Computed values

Ta2Ti2BiSb (I4mm) by PET-MAD-S 1.6 (machine-learned potential) → ΔEf 0.0 eV per atom
Nd2CuO4 (I4/mmm), at 1.5 GPa by PBEsol → average volume per atom 13 Å^3/atom [expt.: Nd2CuO4 (I4/mmm) at ambient pressure: volume = 13.53 Å³/atom (diffraction)]
CO2 (R-3m) by r2SCAN+D3(BJ) → absorption edge at α = 10 μm⁻¹ 8.470 eV, R(589 nm) 4.689 %, optical constant n at 589 nm 1.553, 589 nm extinction coefficient 0.000, optical constant n at 193 nm 1.779, 193 nm extinction coefficient 0.000 [expt.: CO2 (solid, Pa-3): refractive index = 1.41 (at 589 nm)]
Al2Te2ClBr (Cm) by r2SCAN+rVV10+SOC → average volume per atom 32 Å^3/atom
LiAgHgSiSe4 (Pc) by M11 → calculated E_gap 6.0 eV
ZnMnLa2As2S2 (P-4m2), +0.5% biaxial strain in the (100) plane by HSE06 → largest single-site spin moment (m_max) 4.241 μB
Zn3STe2 (P3m1) by GAM → directional harmonic mean hole mass ⟨1/mh*⟩⁻¹ 0.266 m0, polycrystalline shear modulus in the Voigt-Reuss-Hill approximation 21.06 GPa, polycrystalline Young's modulus (Hill) 53.80 GPa, elastic stiffness c11 67.49 GPa, elastic stiffness c12 30.35 GPa
rock salt NpN by r2SCAN (remark: doubtful) → vL (polycrystal) 4.216 km/s, polycrystalline transverse sound velocity 1.909 km/s, elastic-constant Debye temperature TD 258.6 K
BiTi2Sc2Sb (I4mm) by SevenNet-0 (machine-learned potential) → bulk modulus B0 82 GPa
Tc3Si2Te6 (P-31c), on the lattice of Mn3Si2Te6 by HSE06 (remark: doubtful: a missing or small moment may come from starting with too little spin, or none) → calculated E_gap 0.0 eV
MgPbSe2 (Pmc2_1), on the lattice of PbCdSe2 by PBEsol → directional harmonic mean hole mass ⟨1/mh*⟩⁻¹ 1.006 m0, median optical excitation energy 4.152 eV
Co2Al2Cu (R3m) by PBEsol → ΔEf -0.1 eV per atom
SnPb4S3Se2 (I4/mmm), +2.4% biaxial strain in the (110) plane by r2SCAN → (110) out-of-plane strain -0.492 %
SnSSe (P6_3mc), +1% biaxial strain in the (0001) plane by r2SCAN+D3(BJ) → lowest zone-centre optic mode frequency (negative when imaginary) 23.81 cm⁻¹
Ti5Pt6W (Cmmm) by r2SCAN+D3(BJ) → ΔEf -0.9 eV per atom
CrAsSe (Pca2_1), spins up-up-down-down by LDA+U → net spin moment 0.0 Bohr magnetons per atom
TaBiSr2O6 (Fm-3m) by PBEsol → lowest zone-centre optic mode frequency (negative when imaginary) -206.4 cm⁻¹
InZrMg (P4/nmm) by PET-MAD-S 1.6 (machine-learned potential) → average volume per atom 23 Å^3/atom
InPS3 (Immm) by PBEsol → vL (polycrystal) 3.266 km/s, polycrystalline transverse sound velocity 1.921 km/s, elastic-constant Debye temperature TD 224.1 K
CHI3 (P6_3), at 3 GPa by rVV10 → directional harmonic mean hole mass ⟨1/mh*⟩⁻¹ 0.561 m0
Co7Mo3W2Ta (R3m) by PET-OMat-S (machine-learned potential) → average volume per atom 13 Å^3/atom
Hf3TaMn4 (P4/mmm) by MACE-MPA-0 (machine-learned potential) → ΔEf -0.2 eV per atom
Al2Pu (P6/mmm) by PBEsol (remark: not the ground state) → elastic stiffness c13 48.34 GPa, elastic stiffness c33 63.75 GPa, elastic stiffness c44 78.66 GPa, largest single-site spin moment (m_max) 4.767 μB, polycrystalline Poisson's ratio ν (Hill average) 0.184, vL (polycrystal) 4.013 km/s
C2H2Cl4 (P2_1/c) by r2SCAN+rVV10 → average volume per atom 17 Å^3/atom